{"compound": "CaAl3P3", "space_group": "P63mc", "method": "r2SCAN", "theoretical band gap [eV]": 0.65}
{"compound": "La3Mg3PtGe2", "space_group": "P-62m", "method": "r2SCAN", "density [g/cm³]": 6.28, "energy above competing phases [meV/atom]": -54, "states at Fermi level [per eV per atom]": 0.59}
{"compound": "Co2NiCu3As3", "space_group": "P21/m", "method": "r2SCAN+rVV10", "volume [Å³ per atom]": 12.8}
{"compound": "CaScGaH2", "space_group": "I4mm", "method": "r2SCAN", "shear modulus [GPa]": 47, "Young's modulus [GPa]": 113}
{"compound": "Mn2TiO6", "space_group": "Pc", "method": "r2SCAN", "net moment [μB per atom]": 0.00}
{"compound": "HgMnF4", "space_group": "I41md", "method": "r2SCAN", "net moment [μB per atom]": 0.00}
{"compound": "ZnAlGeN3", "space_group": "Pna21", "method": "r2SCAN", "energy of formation [eV per atom]": -0.76}
{"compound": "MnPd4H (111)", "space_group": "Amm2", "method": "r2SCAN", "surface energy [J/m²]": 1.55}
{"compound": "Co3Ni2Rh6Be2Al3", "space_group": "P4/mmm", "method": "PBEsol", "energy of formation [eV per atom]": -0.53}
{"compound": "Mn2CrSbS6", "space_group": "P1", "method": "r2SCAN+rVV10", "remark": "the magnetic order is undecided", "net moment [μB per atom]": 0.93}
{"compound": "ordered AuGa1.5Al0.5 (110)", "space_group": "Pn-3m", "method": "r2SCAN", "surface energy [J/m²]": 0.98}
{"compound": "MnPt2", "space_group": "P4/mmm", "method": "r2SCAN", "largest atomic moment [μB]": 3.95, "magnetisation [T]": 0.00, "size of the spin polarisation at Fermi level [%]": 0.00, "lead of parallel spins over the best other order [meV per magnetic atom]": -235}
{"compound": "SrLa5Ni2N6 (001)", "space_group": "P4/nmm", "method": "r2SCAN", "surface energy [J/m²]": 0.96}
{"compound": "ScCr2Co", "space_group": "R-3m", "system": "NSP calculation", "method": "r2SCAN", "theoretical band gap [eV]": 0.00}
{"compound": "Zn2Ni2O5", "space_group": "C2/m", "method": "r2SCAN+U", "energy of formation [eV per atom]": -1.28}
{"compound": "Ca2Si", "space_group": "P-62m", "method": "r2SCAN+rVV10", "energy of formation [eV per atom]": -0.51, "measured": "Ca2Si (Pnma): formation enthalpy = -168 kJ/mol (powder, 298 K, Knudsen effusion mass spectrometry and microbalance)"}
{"compound": "LiAlBPN4", "space_group": "I-4", "method": "r2SCAN", "bulk modulus [GPa]": 236}
{"compound": "Sc(IO3)(SeO4)", "space_group": "P1", "method": "r2SCAN", "density [g/cm³]": 3.67, "cohesive energy [eV/atom]": 4.13}
{"compound": "ordered TlSbSe0.5S1.5 (100)", "space_group": "P-1", "method": "r2SCAN", "surface energy [J/m²]": 0.06}
{"compound": "Th2TiWN6", "space_group": "R3", "method": "r2SCAN", "energy of formation [eV per atom]": -1.55}
{"compound": "Zn2FeScO5", "space_group": "Pbam", "method": "r2SCAN+U", "net moment [μB per atom]": 0.00}
{"compound": "WO3", "space_group": "P-421c", "method": "r2SCAN+rVV10", "net moment [μB per atom]": 0.00}
{"compound": "NaNi4O8", "space_group": "C2/m", "system": "(001) surface", "method": "r2SCAN", "surface energy [J/m²]": 0.86}
{"compound": "MoTcBr7", "space_group": "R-3m", "method": "r2SCAN+rVV10", "volume [Å³ per atom]": 31.5}
{"compound": "Mn4IrPd3", "space_group": "I4mm", "method": "r2SCAN", "volume [Å³ per atom]": 14.6}
{"compound": "SrCaHf2O6", "space_group": "Pmc21", "method": "r2SCAN", "energy of formation [eV per atom]": -3.64}
{"compound": "SrLa3Mn3AlSi4B12", "space_group": "P1", "method": "r2SCAN", "largest atomic moment [μB]": 3.54, "magnetisation [T]": 0.00, "size of the spin polarisation at Fermi level [%]": 0.00, "lead of parallel spins over the best other order [meV per magnetic atom]": -95}
{"compound": "MoMn (221)", "space_group": "Pm-3m", "method": "r2SCAN", "surface energy [J/m²]": 2.42}
{"compound": "Ni12Al11Si (101)", "space_group": "P4/mmm", "system": "NSP calculation", "method": "r2SCAN", "surface energy [J/m²]": 2.00}
{"compound": "BeF2", "space_group": "C2/c", "method": "r2SCAN0", "theoretical least direct gap [eV]": 12.26, "density [g/cm³]": 2.41, "energy above competing phases [meV/atom]": -2104, "measured": "BeF2 (amorphous, vitreous): density = 2 g/cm³"}
{"compound": "Cu3ZrO4", "space_group": "C2/m", "method": "r2SCAN", "volume [Å³ per atom]": 13.2}
{"compound": "Cu2MnAl Heusler alloy (331)", "space_group": "Fm-3m", "method": "r2SCAN", "work function [eV]": 4.28}